Calculated properties

## Na3GdI3Br3 (Cm)
r2SCAN+rVV10 results
V/N: 34 Å³/atom

## VHoO4 (I41/amd, tetragonal)
DFT (r2SCAN) results
V/N: 13 Å³/atom
experiment: volume 12.98 Å³/atom (diffraction)

## CdCu2GeTe3Se (Cm, monoclinic)
HSE06+D3 results
V/N: 26 Å³/atom

## Pt8Sc (I4/mmm, tetragonal)
DFT (PBEsol) results
V/N: 15 Å³/atom

## In16ON16 (P1), no spin
DFT (r2SCAN) results
V/N: 15 Å³/atom

## AgCdGaTe3 (Cm)
r2SCAN+rVV10 results
V/N: 32 Å³/atom

## MnGe2Se4 (R-3m)
r2SCAN+U+rVV10 results
V/N: 22 Å³/atom

## Mn2O(BO3) (P21/c)
r2SCAN+U results
V/N: 10 Å³/atom